DFT results

DFT (PBEsol) predicts that NiV2 (Fm-3m) has a D_calc of 6.363 g/cm3, a nearest-neighbor distance averaged over all atoms of 2.387 Å, a unit-cell parameter a of 5.514 Å and an average distance from the V site to its 4 nearest neighbors of 2.387 Å.

HSE06@PBE predicts that monoclinic B₃P₂As (Cm, #8) has a theoretical direct band gap of 2.103 eV.

DFT (PBE) gives cubic perovskite PbMoO₃ (Pm3̄m, #221) an atomic volume of 13 Å³ per atom.

HSEsol gives Pb2SnTiO6 (Pmm2) (+6.75% shear strain between [100] and [010]) a theoretical direct band gap of 2.956 eV.

rev-vdW-DF2 predicts that monoclinic SnSi₂S (Cm, #8) (under 1.5 GPa pressure) has an atomic volume of 21 Å³ per atom.

In the lab, unstrained Cd0.5Zn0.5Se (alloy, F-43m) shows a band gap of 2.1 eV (experimental value quoted from Adachi's 2009 compilation). LAK predicts that trigonal ordered Cd₀.₅Zn₀.₅Se (P3m1, #156) (fixed HgZnSe₂ cell) has a theoretical band gap of 1.6 eV.

BLYP predicts that trigonal CuScNF (P3m1, #156) has a formation energy of -1.6 eV per atom.

DFT (PBEsol) gives SnGe (F-43m) a unit-cell parameter a of 6.109 Å, a D_calc of 5.574 g/cm3, a nearest-neighbor distance averaged over all atoms of 2.645 Å, a shortest bond length from Ge to its first coordination sphere of 2.645 Å and a largest Ge–ligand distance in the first coordination shell of 2.645 Å.